Compound	Space group	System	Theory	Remark	Result	experiment
trigonal Hg2 Se3 Te1 W2	#156	no spin	r2SCAN+rVV10	-	mean atomic volume 23.2 Å^3/atom	-
tetragonal Ag2 Cd1 Y2	#139	-	GGA-PBE	-	smallest principal plasma frequency 1.86 eV; ħω_p (largest principal component) 3.35 eV; rms Fermi velocity 3.87 10⁵ m/s; ρ0λ 23.8 10⁻¹⁶ Ω m²; minimum ρλ over the transport axes 18.8 10⁻¹⁶ Ω m²; resistivity–mean free path product along the least favorable axis 50.7 10⁻¹⁶ Ω m²	-
rhombohedral Al3 N5 Zn1 Zr1	#160	-	r2SCAN+rVV10	-	calculated Kane parameter Ep for the transition across the lowest direct bandgap 0.00 eV	-
rhombohedral Li1 N2 Sb1	#166	-	r²SCAN	-	calculated minimum direct energy gap 2.93 eV	-
trigonal germanium(II) bromide (GeBr2)	#164	-	r2SCAN+rVV10	-	mean atomic volume 29.1 Å^3/atom	GeBr2 (P21/c): volume 30.49 Å³/atom (diffraction)
rhombohedral Na2 O6 Ti1 W1	#146	-	HSE	-	mean atomic volume 12.2 Å^3/atom	-
ZrSeS2	P21/m	-	r2SCAN+rVV10	without LO-TO splitting	maximum zone-center phonon frequency (no LO-TO splitting) 416 cm-1	-
orthorhombic Ba1 O3 Po1	#74	-	HSE	-	net magnetization 0.00 μ_B/atom	-
monoclinic Ca1 H1 Nb1 O4	#4	-	r2SCAN, of the electrons alone, at long wavelengths	-	refraction index 2.028; birefringence Δn 0.116	-
tetragonal Be1 Pd2 Si1 Y1	#107	-	r²SCAN	-	net magnetization 0.00 μ_B/atom	-
cubic C1 Sc1 Tc3	#221	-	r2SCAN+rVV10	-	max. atomic moment 0.51 μB; Js 0.39 T; magnitude of the spin polarisation of the Fermi-level density of states 13 %; lowest energy among non-FM spin configurations, referenced to FM 27 meV per magnetic atom	-
monoclinic zirconium tritelluride (ZrTe3)	#11	-	r²SCAN	-	net magnetization 0.00 μ_B/atom	-